Computed values

TaNi<sub>4</sub>Al<sub>5</sub> (No. 123) / DFT-r2SCAN / lattice constant a: 2.853 Å / lattice constant c: 15.57 Å / density: 7.218 g/cm³ / mean distance to the nearest neighbour: 2.511 Å
Au<sub>3</sub>Al (No. 194) / MS0 / energy of formation: -0.34 eV/atom
CoV (Pm-3m) / HSEsol / calculated band gap: 0.00 eV
FePb<sub>2</sub> (No. 136) / DFT-PBEsol (remark: not the ground state) / density of states within about 0.2 eV of the Fermi level: 0.996 states/eV per atom / spin polarisation near the Fermi level: -48.46 % / shear modulus (Hill average): 34.48 GPa / Young's modulus (Hill average): 77.14 GPa / largest spin moment on one atom: 1.302 μB / Poisson's ratio (Hill average): 0.118
W<sub>2</sub>CrMo<sub>3</sub> (No. 38) / DFT-r2SCAN / mean distance from Mo to its 14 nearest neighbours: 2.875 Å
Ba4SeTe3 (Pmmm), -0.8% biaxial strain in the (001) plane / SevenNet-l3i5 (machine-learned potential) / energy relative to the unstrained cell: 0.669 meV/atom / mean in-plane stress, positive in tension: -0.323 GPa
tetragonal AgGaS<sub>2</sub> / WC (remark: without LO-TO splitting) / top optical phonon: 355 cm-1; vs experiment: highest zone-centre phonon 368.3 cm⁻¹ (E(TO) mode)
InBi (F-43m) / DFT-PBEsol / bulk modulus: 36 GPa
Be<sub>2</sub>Mg<sub>2</sub>SeTe<sub>3</sub> (No. 160) / DFT-r2SCAN / calculated band gap: 2.44 eV
Sr2CuInO3Se (P4/nmm) / MACE-MPA-0 (machine-learned potential) / volume: 17.4 Å³/atom
TaTi<sub>2</sub>Ru<sub>3</sub> (No. 123) / DFT-HSE06 / density of states within about 0.2 eV of the Fermi level: 0.246 states/eV per atom / shear modulus (Hill average): 126.7 GPa / Young's modulus (Hill average): 325.8 GPa / elastic constant C11: 456.9 GPa / elastic constant C12: 141.9 GPa / elastic constant C13: 153.4 GPa
BaRh<sub>2</sub>Sn (No. 166) / DFT-r2SCAN / energy of formation: -0.50 eV/atom
K3NaZn2Se4 (Cm) / DFT-HSE06 (remark: doubtful: it includes the strain energy of another functional's geometry) / energy of formation: -1.13 eV/atom
NbTa<sub>2</sub>Mo (No. 216), fixed NbW<sub>2</sub>Mo cell / DFT (LDA) / density of states within about 0.2 eV of the Fermi level: 0.945 states/eV per atom
Al<sub>2</sub>GaAs<sub>3</sub> (No. 146), fixed Al<sub>2</sub>GaP<sub>3</sub> cell / DFT-PBEsol / lowest optical phonon at the zone centre (negative if imaginary): 42.20 cm⁻¹ / mean electronic relative permittivity: 9.964 / long-wavelength refractive index (mean over directions): 3.157 / birefringence (extraordinary less ordinary index): 0.065
LaGaOS<sub>2</sub> (No. 57) / r²SCAN+D3(BJ)-ATM / static permittivity: 21.5